Simulation summary

Cd5S2Te3 [Imm2], (100) surface, 6.6 Å film by HISS => calculated smallest direct gap 2.745 eV
Pb6S5Te [P2/m], (110) surface, 3.7 Å film by DFT (PBEsol) => calculated smallest direct gap 0.500 eV
CdZn2S3 [R3m], (11-20) surface, 5.8 Å film by hybrid DFT (HSE06) => calculated smallest direct gap 3.353 eV
Ba2OHI, (100) film, about 12 Å thick (on the ordered crystal's own axes), with Pb for the outermost Ba by DFT (PBEsol) => calculated smallest direct gap 2.283 eV
ZrS2 [R-3m], sheet, 3 layers by rVV10 => calculated smallest direct gap 1.643 eV
WMoS2Se2 [P2/m] by HSE06+D3 => calculated smallest direct gap 1.897 eV; vs experiment: WMoS2Se2 (alloy, P63/mmc): optical gap = 1.74 eV (nanostructure, UV-Vis absorbance)
CsNaMgO2 [C2/c], (110) surface, 10.0 Å film by hybrid DFT (HSE06) => calculated smallest direct gap 2.383 eV
SnHg3Se4 [Pmn2_1], (110) surface, 11.4 Å film by DFT (r2SCAN) => calculated smallest direct gap 1.139 eV
RbKCdO2 [I4mm], (110) surface, 8.5 Å film by hybrid DFT (HSE06) => calculated smallest direct gap 3.062 eV
GeI2 [P6_3mc], sheet, 1 layer by hybrid DFT (HSE06) => calculated smallest direct gap 3.211 eV, hole mass (harmonic mean over directions) 0.757 m_e; vs experiment: bulk GeI2 (P-3m1): band gap = 2.59 eV (optical measurement)
SrSO3 [P2_1/m], (010) surface, 10.5 Å film by DFT (PBEsol) => calculated smallest direct gap 3.863 eV
ScSbTe [I4/mmm], (100) surface, 4.1 Å film by DFT (r2SCAN) => calculated smallest direct gap 0.943 eV
MgF2, (110) film, about 10 Å thick by r2SCAN+D3(BJ)-ATM => calculated smallest direct gap 6.808 eV
Ba4SbBr5 [C2/m] by HSE12 => calculated smallest direct gap 2.577 eV
Sc2Se3 [P2_1/m], (010) surface, 5.7 Å film by r2SCAN+D3(BJ)-ATM => calculated smallest direct gap 1.418 eV; vs experiment: bulk Sc2Se3 (Fddd): band gap = 2.13 eV
LiMgInO3 [Imm2], (010) surface, 6.4 Å film by DFT (r2SCAN) => calculated smallest direct gap 2.783 eV
Pb4O2SBr2 [C2/m], sheet, 2 layers by hybrid DFT (HSE06) => calculated smallest direct gap 2.737 eV, hole mass (harmonic mean over directions) 0.997 m_e
TiRhAs [F-43m], (110) surface, 8.2 Å film by DFT (PBEsol) (remark: doubtful: the gap is so narrow that the bands may be crossed or inverted) => calculated smallest direct gap 0.133 eV
BaAg2SiSe2Te2 [Fmm2] by HISS => calculated smallest direct gap 1.687 eV, hole mass (harmonic mean over directions) 0.398 m_e
Al3PAs2 [Cmc2_1], (110) surface, 11.9 Å film by DFT (PBEsol) => calculated smallest direct gap 1.615 eV
BaO6Br2 [C2/c], (010) surface, 8.1 Å film by DFT (r2SCAN) => calculated smallest direct gap 4.705 eV
Cu2ZrS3 [C2/m], (100) surface, 9.1 Å film by HISS => calculated smallest direct gap 2.413 eV
Ba2ZnAsSb [P2_1/m], (010) surface, 11.5 Å film by hybrid DFT (HSE06) => calculated smallest direct gap 1.232 eV
Mg2STe [I-42d], (110) surface, 10.7 Å film by BLYP => calculated smallest direct gap 2.469 eV